Sc₂GaN₃ (P3̄m1), (0001) biaxial strain, ε_∥ = -2.25%, ε_⊥ = 0; PBE; lowest Γ-point phonon frequency excluding acoustic modes (imaginary reported as negative) 123.9 cm-1
Ge₂SbInTe₅ (P3m1); rVV10; formation energy per atom -0.15 eV per atom
AlBNP (P6̄m2), -0.8% equibiaxial strain in (0001); HSE06@PBE; calculated energy gap 1.22 eV
w-BN (P6₃mc), +2.4% [11̄00] uniaxial strain, lateral dimensions fixed; HSE06@PBE; calculated energy gap 6.61 eV; vs experimental value: unstrained BN (phase not stated): band gap = 6.4 eV (300 K, indirect)
In₂CN (P4/mmm); PBE; volume per atom 13.6 A^3/atom
B2 MgAg, 8 GPa; PBEsol; volume per atom 16.2 A^3/atom; vs experimental value: MgAg (Pm-3m) at ambient pressure: volume = 16.85 Å³/atom (diffraction)
NbP (I4₁md); PBE; lattice parameter along the a axis 3.343 angstrom; c lattice constant 11.43 angstrom; density 6.441 g cm⁻³; mean nearest-neighbour distance 2.540 angstrom; distance from phosphorus to the closest atom in its first coordination shell 2.540 angstrom; maximum first-shell P–neighbour separation r_max 2.546 angstrom; vs experimental value: a = 3.332 Å, density = 6.54 g/cm³ (tetragonal, theoretical density)
NbZrSi₂O₈ (I4̄m2), +3% equibiaxial strain in (110); PBEsol (remark: doubtful); E_strain 17.27 meV per atom